{"formula": "Nb4Ga3Al", "sg": "Pmmm", "xc": "rSCAN", "density of states within about 0.2 eV of the Fermi level [states/eV per atom]": 0.449}
{"formula": "MoN", "sg": "P6_3/mmc, No. 194", "case": "biaxially strained by +0.8% in the (0001) plane", "xc": "DFT (PBEsol)", "density of states within about 0.2 eV of the Fermi level [states/eV per atom]": 0.386, "energy relative to the unstrained cell [meV/atom]": 2.843, "mean in-plane stress, positive in tension [GPa]": 5.720}
{"formula": "Hf3ZrN4", "sg": "Pm-3m", "xc": "revPBE", "density of states within about 0.2 eV of the Fermi level [states/eV per atom]": 0.334, "shear modulus (Hill average) [GPa]": 150.5, "Young's modulus (Hill average) [GPa]": 377.6, "elastic constant C11 [GPa]": 547.6, "elastic constant C12 [GPa]": 111.0, "elastic constant C44 [GPa]": 116.8}
{"formula": "SnTaVS6", "case": "two-dimensional (2D) nanosheet", "xc": "WC", "density of states within about 0.2 eV of the Fermi level [states/eV per atom]": 0.536, "spin polarisation near the Fermi level [%]": 66.10, "largest spin moment on one atom [μB]": 0.984}
{"formula": "PbSiC2", "sg": "Pmm2, No. 25", "xc": "DFT (PBEsol)", "density of states within about 0.2 eV of the Fermi level [states/eV per atom]": 0.337, "mean Fermi velocity [10⁵ m/s]": 7.066}
{"formula": "FeNiB2", "sg": "P2_1/m, No. 11", "case": "uniaxial strain ∥ [100]: +0.75%", "xc": "DFT (PBEsol)", "density of states within about 0.2 eV of the Fermi level [states/eV per atom]": 0.382, "energy relative to the unstrained cell [meV/atom]": 0.400, "uniaxial stress, positive in tension [GPa]": 2.520}
{"formula": "β-In2Se3", "xc": "vdW-DF-C09", "remark": "doubtful", "density of states within about 0.2 eV of the Fermi level [states/eV per atom]": 0.110}
{"formula": "NbMoPt6", "sg": "P-6m2, No. 187", "case": "uniaxial strain ∥ [0001]: +1%", "xc": "r2SCAN+rVV10", "density of states within about 0.2 eV of the Fermi level [states/eV per atom]": 0.521}
{"formula": "SrIn2Ag", "sg": "P4/mmm, No. 123", "xc": "DFT (PBEsol)", "density of states within about 0.2 eV of the Fermi level [states/eV per atom]": 0.360, "mean Fermi velocity [10⁵ m/s]": 6.960, "shear modulus (Hill average) [GPa]": 19.84, "Young's modulus (Hill average) [GPa]": 52.16, "elastic constant C11 [GPa]": 57.83, "elastic constant C12 [GPa]": 33.07}
{"formula": "ordered Sn0.5Ge0.5", "sg": "Fmmm, No. 69", "case": "strained +1.5% in shear between [010] and [100]", "xc": "DFT (PBE)", "density of states within about 0.2 eV of the Fermi level [states/eV per atom]": 0.404, "energy relative to the unstrained cell [meV/atom]": 0.571, "shear stress [GPa]": 0.447}
{"formula": "Mo", "case": "at a pressure of 1.5 GPa", "xc": "rev-vdW-DF2", "density of states within about 0.2 eV of the Fermi level [states/eV per atom]": 0.637, "mean Fermi velocity [10⁵ m/s]": 8.035}
{"formula": "NbVN2", "sg": "Imm2, No. 44", "xc": "r2SCAN meta-GGA", "density of states within about 0.2 eV of the Fermi level [states/eV per atom]": 0.116}
{"formula": "BiRuFe2O6", "sg": "R3, No. 146", "xc": "r2SCAN meta-GGA", "density of states within about 0.2 eV of the Fermi level [states/eV per atom]": 0.491, "spin polarisation near the Fermi level [%]": -99.02, "largest spin moment on one atom [μB]": 3.917}
{"formula": "fcc Ir", "sg": "Fm-3m", "experimental value": "shear modulus = 210 GPa (fcc, 293 K), Young's modulus = 527 GPa (dynamic), C11 = 580 GPa (single crystal, 300 K), C12 = 242 GPa (fcc, 298 K)", "xc": "r2SCAN meta-GGA", "density of states within about 0.2 eV of the Fermi level [states/eV per atom]": 0.903, "mean Fermi velocity [10⁵ m/s]": 7.982, "shear modulus (Hill average) [GPa]": 239.3, "Young's modulus (Hill average) [GPa]": 593.0, "elastic constant C11 [GPa]": 635.5, "elastic constant C12 [GPa]": 249.7}
{"formula": "AuBiIn", "sg": "F-43m", "xc": "RPBE", "density of states within about 0.2 eV of the Fermi level [states/eV per atom]": 0.646}
{"formula": "IrTe2", "sg": "C2/m, No. 12", "case": "biaxially strained by -1% in the (001) plane", "xc": "PW91", "density of states within about 0.2 eV of the Fermi level [states/eV per atom]": 0.258, "energy relative to the unstrained cell [meV/atom]": 2.576, "mean in-plane stress, positive in tension [GPa]": -1.661}
{"formula": "NbTi3Si4", "sg": "Pmmm", "case": "+1.2% biaxial strain in the (001) plane", "xc": "DFT (PBE)", "density of states within about 0.2 eV of the Fermi level [states/eV per atom]": 0.602}
{"formula": "WSnSe4", "sg": "P-6m2", "xc": "rev-vdW-DF2", "density of states within about 0.2 eV of the Fermi level [states/eV per atom]": 0.323}
{"formula": "LaAgLi", "sg": "P-6m2, No. 187", "xc": "r2SCAN meta-GGA", "density of states within about 0.2 eV of the Fermi level [states/eV per atom]": 0.850, "mean Fermi velocity [10⁵ m/s]": 3.560}
{"formula": "Ru", "sg": "Fm-3m", "experimental value": "Ru (hcp, P63/mmc): shear modulus = 173 GPa, Young's modulus = 414 GPa (293 K, static)", "xc": "DFT (PBEsol)", "density of states within about 0.2 eV of the Fermi level [states/eV per atom]": 1.043, "mean Fermi velocity [10⁵ m/s]": 6.971, "shear modulus (Hill average) [GPa]": 197.2, "Young's modulus (Hill average) [GPa]": 497.5, "elastic constant C11 [GPa]": 518.5, "elastic constant C12 [GPa]": 261.8}
{"formula": "TiSSe", "case": "two-dimensional (2D) nanosheet", "xc": "rSCAN", "density of states within about 0.2 eV of the Fermi level [states/eV per atom]": 0.137}
{"formula": "MnNiInSn", "sg": "F-43m, No. 216", "xc": "PW91", "density of states within about 0.2 eV of the Fermi level [states/eV per atom]": 0.428, "mean Fermi velocity [10⁵ m/s]": 5.036, "spin polarisation near the Fermi level [%]": 30.57, "largest spin moment on one atom [μB]": 3.946}
{"formula": "TiVO4", "sg": "Cmmm, No. 65", "case": "+1% uniaxial deformation along [001], cell otherwise fixed", "xc": "DFT (PBEsol)", "density of states within about 0.2 eV of the Fermi level [states/eV per atom]": 0.495, "spin polarisation near the Fermi level [%]": 98.76, "largest spin moment on one atom [μB]": 0.743, "energy relative to the unstrained cell [meV/atom]": 1.517, "uniaxial stress, positive in tension [GPa]": 4.789}
{"formula": "Ti2Zn3Sb4", "sg": "P-43m, No. 215", "case": "at a pressure of 1 GPa", "xc": "DFT (PBE)", "density of states within about 0.2 eV of the Fermi level [states/eV per atom]": 0.496, "spin polarisation near the Fermi level [%]": 78.54, "largest spin moment on one atom [μB]": 1.095}
{"formula": "WN", "sg": "P6_3mc, No. 186", "xc": "DFT (PBE)", "density of states within about 0.2 eV of the Fermi level [states/eV per atom]": 0.700}
{"formula": "WGe2", "sg": "I4/mmm, No. 139", "case": "uniaxial strain ∥ [001]: +1.5%", "xc": "r2SCAN meta-GGA", "density of states within about 0.2 eV of the Fermi level [states/eV per atom]": 0.254, "mean Fermi velocity [10⁵ m/s]": 4.805}
{"formula": "Pt5CoSi2Ge", "sg": "Pm, No. 6", "case": "biaxially strained by +2% in the (001) plane", "xc": "DFT (PBEsol)", "density of states within about 0.2 eV of the Fermi level [states/eV per atom]": 0.534, "spin polarisation near the Fermi level [%]": -27.14, "largest spin moment on one atom [μB]": 0.407, "energy relative to the unstrained cell [meV/atom]": 7.790, "mean in-plane stress, positive in tension [GPa]": 4.383}
{"formula": "PdAl4", "sg": "Ccce, No. 68", "xc": "DFT (PBE)", "remark": "doubtful", "density of states within about 0.2 eV of the Fermi level [states/eV per atom]": 0.368}
{"formula": "ordered NiGe0.25Si0.75", "sg": "Pm, No. 6", "xc": "DFT-LDA", "density of states within about 0.2 eV of the Fermi level [states/eV per atom]": 0.252}
{"formula": "Ba2HfMnO6", "sg": "P4/mmm, No. 123", "case": "at the lattice parameters of Ba2TiMnO6", "xc": "DFT (PBEsol)", "remark": "doubtful", "density of states within about 0.2 eV of the Fermi level [states/eV per atom]": 0.192, "spin polarisation near the Fermi level [%]": 99.28}
{"formula": "BaMnSb2", "sg": "I4/mmm, No. 139", "experimental value": "ordered moment = 3.95 μB (for Mn, at 4 K, by neutron diffraction, on a single crystal)", "xc": "vdW-DF-cx", "remark": "not the ground state", "density of states within about 0.2 eV of the Fermi level [states/eV per atom]": 0.778, "spin polarisation near the Fermi level [%]": -17.22, "largest spin moment on one atom [μB]": 3.908}
{"formula": "BaCd2S3", "sg": "Cmmm", "case": "on the lattice of SrCd2S3", "xc": "PBE+D3", "density of states within about 0.2 eV of the Fermi level [states/eV per atom]": 0.085}